DFT results

[r²SCAN] Al2ScGaN4 in Cm: mean electronic relative permittivity = 6.474, long-wavelength refractive index (mean over directions) = 2.545
[PBE] Al4As3Sb in Amm2 (remark: doubtful): mean electronic relative permittivity = 10.53, long-wavelength refractive index (mean over directions) = 3.245
[PBE] spinel Ge3N4: mean electronic relative permittivity = 7.135
[PBEsol] Th2O2SeS in No. 99 (remark: doubtful): mean electronic relative permittivity = 8.089, long-wavelength refractive index (mean over directions) = 2.844
[PBEsol] CdZn2Mg3Te6 in No. 8: mean electronic relative permittivity = 7.233, long-wavelength refractive index (mean over directions) = 2.689
[PBEsol] rock-salt KBr in Fm-3m: mean electronic relative permittivity = 2.617, long-wavelength refractive index (mean over directions) = 1.618, birefringence (extraordinary less ordinary index) = 0.000; vs experiment: electronic permittivity 2.39 (rock salt), refractive index 1.56 (at 632 nm)
[PBEsol] Ga3BP4 in No. 215 (remark: doubtful): mean electronic relative permittivity = 11.20, long-wavelength refractive index (mean over directions) = 3.346
[PBEsol] Mg6Te5Se in No. 157: mean electronic relative permittivity = 5.486, long-wavelength refractive index (mean over directions) = 2.342, birefringence (extraordinary less ordinary index) = 0.030
[PBEsol] YAlO3 in R32: mean electronic relative permittivity = 3.967, long-wavelength refractive index (mean over directions) = 1.992; vs experiment: YAlO3 (Pnma): refractive index 1.938 (at 589 nm); YAlO3 (orthorhombic distorted perovskite (Pbnm), Pnma): electronic permittivity 3.677 (single crystal, along a, 300 K, spectroscopic ellipsometry)
[r²SCAN] ordered ZnTe0.5S0.5 in No. 115: mean electronic relative permittivity = 6.724
[PBEsol] In3AgNa2S6 in No. 12 (remark: doubtful): mean electronic relative permittivity = 7.806, long-wavelength refractive index (mean over directions) = 2.794
[r2SCAN+D3(BJ)] KNa2SbS4 in I-42m: mean electronic relative permittivity = 4.050, long-wavelength refractive index (mean over directions) = 2.012, birefringence (extraordinary less ordinary index) = -0.010